First-principles data

Compound, Symmetry, System, experiment, Theory, Theoretical band gap Eg [eV]
Mo2S3Se, -, 2D sheet, -, HSE06, 2.15
GeO2, Pccn, -, "GeO2 (rutile, P42/mnm): band gap 4.68 eV (10 K, optical absorption)", PBEsol, 2.98